Formula; Space group; Case; Functional; Remark; Result; measured
Na2FeS2O8; C2/c; -; PBE+U; -; maximum local spin moment 3.780 μ_B; -
Cs4Cr2O5; C2/c; -; PBE+U; -; maximum local spin moment 2.810 μ_B; -
ZrFe2C; Fm-3m; on the lattice of TiFe2C; GGA-PBEsol; -; maximum local spin moment 0.000 μ_B; -
vanadyl molybdate (VMoO5); Amm2; -; HSE; -; maximum local spin moment 0.689 μ_B; VMoO5 (P4/n): ordered moment 0.41 μB (for V, 2 K, neutron powder diffraction)
MnHfO2Br2; Pmm2; +2.4% [010] uniaxial strain; rev-vdW-DF2; -; "maximum local spin moment 4.352 μ_B; E_strain 4.833 meV per atom; σ_uniaxial (tensile > 0) 3.245 GPa"; -
titanium trichloride (TiCl3); -; ultrathin sheet; DFT-LDA; -; maximum local spin moment 0.817 μ_B; -
FeCo; Pm-3m; cell parameters taken from TiCo; PBE+SOC; -; maximum local spin moment 2.988 μ_B; unstrained FeCo (Pm-3m): ordered moment 2.9 μB (for Fe)
Cr6OsO12; R-3; -; r²SCAN; -; maximum local spin moment 2.900 μ_B; -
Gd3Pd2Ni11B2; Cmmm; -; PBE+U; -; maximum local spin moment 6.920 μ_B; -
K4BiVCl12; R-3m; -; r²SCAN; -; maximum local spin moment 0.758 μ_B; -
Ca4FeTaO8; Cmmm; -; GGA-PBEsol; -; maximum local spin moment 0.917 μ_B; -
Ba5Cr2Al3Sn; P-6m2; -; GGA-PBE; -; maximum local spin moment 3.770 μ_B; -
perovskite potassium nickel trifluoride; -; +3% isotropic strain within the (001) plane; vdW-DF-cx; -; maximum local spin moment 1.559 μ_B; unstrained KNiF3 (perovskite, Pm-3m): ordered moment 1.9 μB (for Ni, neutron diffraction)
lacunar spinel Mo4AlS8; F-43m; -; DFT-LDA; doubtful: the smearing may have much effect on the result; maximum local spin moment 0.000 μ_B; -
Cs2Mn2Sb2O7; Imm2; -; PBE+U; -; maximum local spin moment 3.930 μ_B; -
InFeF4; C2/c; -; r²SCAN; -; maximum local spin moment 4.230 μ_B; -
AgCrS2O8; C2/m; -; PBE+U; -; maximum local spin moment 2.930 μ_B; -
RbNa7Mn2O6; C2/m; -; r²SCAN; -; maximum local spin moment 4.280 μ_B; -
BiFeO3; R3m; at 12 GPa; r²SCAN; doubtful; maximum local spin moment 3.136 μ_B; BiFeO3 (perovskite, R3c) at ambient pressure: ordered moment 3.7 μB (for Fe, neutron diffraction)
LiCoF4; P21/c; -1% [100] uniaxial strain; GGA-PBE; not the ground state; "maximum local spin moment 2.940 μ_B; E_strain 0.197 meV per atom; σ_uniaxial (tensile > 0) -0.552 GPa"; LiCoF4 (P21/c): ordered moment 3.62 μB (for Co, at 2 K, by neutron diffraction, on a powder)
vanadium disulfide (VS2); -; ultrathin sheet, cell parameters taken from VSe2; GGA-PBE; -; maximum local spin moment 1.033 μ_B; -
Ta7Mn6B2C6; P6/m; -; GGA-PBE; -; maximum local spin moment 0.840 μ_B; -
LiNiP2O7; C2; -; r²SCAN; -; maximum local spin moment 0.979 μ_B; -
Ba3Fe2Ge4O14; C2; -; PBE+U; -; maximum local spin moment 4.280 μ_B; -